First-principles data

## Ca<sub>2</sub>TiPbO<sub>6</sub> (space group Fm-3m)
HSE06 hybrid DFT results
calculated band-gap energy: 3.69 eV

## KMgSb (space group P4/nmm)
DFT (PBE) results
a: 4.840 Å
c: 8.348 Å
density ρ: 3.145 g/cm^3
average nearest-neighbor distance: 3.177 Å
experiment: a = 4.812, c = 8.202 Å

## InSc<sub>3</sub>O<sub>6</sub> (space group Pm)
rev-vdW-DF2 results
calculated lowest direct band-gap energy E<sub>dir</sub>: 2.583 eV

## PbSnO<sub>2</sub>, two-dimensional structure, under an in-plane biaxial strain of +1.6%
GLLB-SC results
m<sub>e</sub>*: 0.58 m_e